DFT results

Crystal	Space group	Case	experimental value	Theory	Calculated minimum direct band gap [eV]
ThTeF2	Pmmn	-	-	Hartree-Fock	7.556
HfTi2SiC4	P3m1	-	-	hybrid DFT (HSE06)	1.596
PdPtSn2S8	P-1	+3.6% biaxial strain in the (100) plane	-	rVV10	0.682
wurtzite ZnTe	-	+1.5% equibiaxial strain in (10-10), other strain components zero	ZnTe (P63mc): band gap = 2.3 eV (nanostructure, micro-photoluminescence of single nanowires at room temperature)	HSEsol	1.919
rhombohedral GeSc2S4	R3m, #160	-	-	hybrid DFT (HSE06)	1.605
YTlSnI6	P312	on the lattice of YTlGeI6	-	evGW0@r2SCAN	4.158
trigonal KCs2At3	P-3m1, #164	-	-	DFT (PBEsol)	3.010
rhombohedral In4Al3N7 (indium aluminum nitride)	R3m, #160	-	-	RS-DDH	1.595